rhombohedral Te4O9 in R-3, Al substitutional on Te (6-fold site), 1 in 8 by rev-vdW-DF2 => substitution energy -1.55 eV
VRh5, (010) film, about 11 Å thick, with Ru for the outermost Rh by DFT-HSE06 => mean density of states in a window of roughly ±0.2 eV centred on E_F 0.776 states/eV per atom
monoclinic Mg8Ni5PdCu2 in P2/m by DFT-r2SCAN => mean density of states in a window of roughly ±0.4 eV centred on E_F 0.469 states/eV per atom, E_mix (ref. Mg4Pd3Cu and Mg4Ni3Cu, both R-3m) 4.804 meV/atom
cubic MnFeAs in F-43m by DFT-PBEsol => V/N 13.3 Å³ per atom [expt.: MnFeAs (P4/nmm): volume 14.00 Å³/atom (diffraction)]
orthorhombic HfNbTi2O8 (010) surface in Cmmm, 10.0 Å film by AM05 => magnetization M 0.06 μB/atom
hexagonal WC in P-6m2 by HSE12s => mean density of states in a window of roughly ±0.4 eV centred on E_F 0.102 states/eV per atom
monoclinic Ca3Zn2As4 in C2/m, In substitutional on Zn, 1 in 8 by DFT-r2SCAN => substitution energy 0.43 eV
hexagonal Hf4C3S in P63/mmc, neutral C-on-S antisite, 48-atom cell by DFT-r2SCAN => mean density of states in a window of roughly ±0.4 eV centred on E_F 0.185 states/eV per atom
RhPtPdSn in Pmmm, neutral Sn vacancy, 32-atom cell, from the pure elements by DFT-PBEsol => energy of formation 3.91 eV
orthorhombic FeAl6 in Cmcm, Pt substitutional on Fe, 1 in 4 by optPBE-vdW => mean density of states in a window of roughly ±0.4 eV centred on E_F 0.371 states/eV per atom
tetragonal CsRbCd2Sb2 in P4mm by DFT-r2SCAN => mean density of states in a window of roughly ±0.4 eV centred on E_F 0.120 states/eV per atom, Voigt–Reuss–Hill shear modulus 10.07 GPa, Young's modulus (Voigt–Reuss–Hill average) 25.76 GPa, single-crystal elastic constant C11 43.24 GPa, single-crystal elastic constant C12 11.04 GPa, single-crystal elastic constant C13 11.60 GPa
UCu2Si2 in P4/nmm, neutral Cu vacancy (4-fold site), 30-atom cell by DFT-PBEsol => mean density of states in a window of roughly ±0.4 eV centred on E_F 1.398 states/eV per atom, spin polarisation in the vicinity of the Fermi level 69.18 %, net magnetic moment of the simulation cell (spin only) 12.38 μ_B, highest spin moment of any atom 1.866 μ_B
SrRhAs in P213 by DFT-HSE06 (remark: doubtful: it includes the strain energy of another functional's geometry) => formation enthalpy -1.04 eV atom⁻¹
LaZrAs in P4/nmm, (001) surface, 8.2 Å film by DFT-r2SCAN => electron work function 2.62 eV
monoclinic Ti4TaRu3Cu2 in Cm, neutral missing Ti atom (site 1 of 4), 30-atom cell, from the pure elements by PET-OMat-S (machine-learned potential) => energy of formation 2.34 eV
trigonal YGa3Al2 (10-10) surface in P-3m1, 7.8 Å film by DFT (LDA) => mean density of states in a window of roughly ±0.2 eV centred on E_F 0.382 states/eV per atom
SnGe6Si9 in Pm by DFT-HSE06 => computed largest gap near E_F 0.582 eV, computed energy of the lowest unoccupied state relative to the highest occupied state 0.582 eV
monoclinic Pb3Cd5S6Te2 in Cm, neutral missing Cd atom (site 4 of 5), 32-atom cell by DFT-r2SCAN => computed largest gap near E_F 1.412 eV, computed energy of the lowest unoccupied state relative to the highest occupied state 1.412 eV
tetragonal AuCu3Al2 (001) surface in I41/amd, 5.7 Å film by DFT-HSE06 (remark: doubtful) => mean density of states in a window of roughly ±0.2 eV centred on E_F 0.210 states/eV per atom
triclinic PbSnSTe in P1, Bi substitutional on Te (next to 2 Pb and 4 Sn), 1 in 8 by DFT-HSE06 (remark: doubtful: the cells may differ in a second way, such as a distortion that only some of them made, so their differences needn't come from the stated change) => substitution energy 1.45 eV
trigonal CV2 in P-3m1 by DFT-PBEsol => mean density of states in a window of roughly ±0.4 eV centred on E_F 0.620 states/eV per atom
tetragonal Ru2Co3Al5 in P4/mmm by DFT (LDA) => computed band gap E_g 0.00 eV
orthorhombic Ru3Ir in Pmmn by DFT-HSE06 (remark: doubtful: it includes the strain energy of another functional's geometry) => formation enthalpy -0.04 eV atom⁻¹
Zn3Mo2O9 in P21/m, Re substituting for Zn (site 3 of 3), 1 in 6 by DFT-HSE06 (remark: doubtful: two programs disagree under PBEsol) => highest spin moment of any atom 0.609 μ_B